Computed values

FeTi₂Ta in Ama2, orthorhombic was studied in HISS (remark: doubtful: the cells may differ in a second way, such as a distortion that only some of them made, so their differences needn't come from the stated change), where its energy of mixing from Ta3Fe and Ti3Fe in the Pm-3n structure equals -108.6 meV/atom. Fr2Tl3I5 in C2/m was studied in HSEsol, where its calculated smallest direct gap equals 3.564 eV. Within HSE, NiPd₂Te₆ (10-10) in P-31m, trigonal (d_slab = 11.9 Å) is found to have a work function of 4.7 eV. W_Mo in MoV₂TiN₄ in P3m1, trigonal (1 in every 4 substituted) was studied in r2SCAN+SOC (remark: doubtful: it includes the strain energy of another functional's geometry), where its substitution energy equals 0.2 eV. Within HSE, ZnCd₂Se₃ (11-20) in P3m1, trigonal (d_slab = 10.5 Å) is found to have a calculated smallest direct gap of 2.253 eV. In the lab, bulk ZnCd2Se3 (alloy, P63mc) shows a band gap of 1.99 eV (295 K, photoluminescence). Within r²SCAN, a neutral Ti vacancy in TiNbCo5Al in P4/mmm (32-atom cell) is found to have a mean outward shift of the defect site's first shell of neighbours of -0.016 Å and a largest shift of a host atom of 0.113 Å. Sc4SnS3 in Cmmm was studied in r²SCAN, where its calculated band gap equals 0.0 eV. Within TM, neutral V_Pt in Pt₂Ta in Immm, orthorhombic (27-atom cell, Ta-rich growth conditions) (remark: doubtful: it includes the strain energy of another functional's geometry) is found to have a defect formation energy of 2.0 eV. Ni_Pt in Cr3Si-type PtTi₃ (1 in every 8 substituted) was studied in r²SCAN, where its substitution energy equals 2.1 eV. NiPd₄Mg₅ (110) in P4/mmm, tetragonal (d_slab = 8.5 Å) was studied in HSE (remark: doubtful), where its density of states within about 0.2 eV of the Fermi level equals 0.306 states/eV per atom. Within HISS, neutral Na_Cu in CuNaS in P6₃/mmc, hexagonal (supercell size: 24 atoms) is found to have a calculated widest gap near the Fermi level of 2.167 eV and a calculated gap between filled and empty levels of 2.167 eV. Sn₃Si₅C₃Ge₅ in Pm, monoclinic was studied in r²SCAN, where its lattice constant a equals 6.589 Å, its lattice constant b equals 3.758 Å and its lattice constant c equals 12.57 Å. zinc hexafluorostannate (10-10) in R-3, rhombohedral (d_slab = 6.0 Å) was studied in BEEF-vdW, where its ionization potential equals 9.0 eV. Within r²SCAN, Cl_O (site 1 of 2) in strontium aluminum niobate in I4/m, tetragonal (1 in every 24 substituted) (remark: doubtful) is found to have a substitution energy of 5.1 eV. Ag_Sn in hexagonal SnNi₃ (1 in every 6 substituted) was studied in HSE (remark: doubtful: it includes the strain energy of another functional's geometry), where its substitution energy equals 2.2 eV. Within MACE-MPA-0 (machine-learned potential), GaNi₇P₂ in I4/mmm, tetragonal is found to have a volume of 12 Å³ per atom.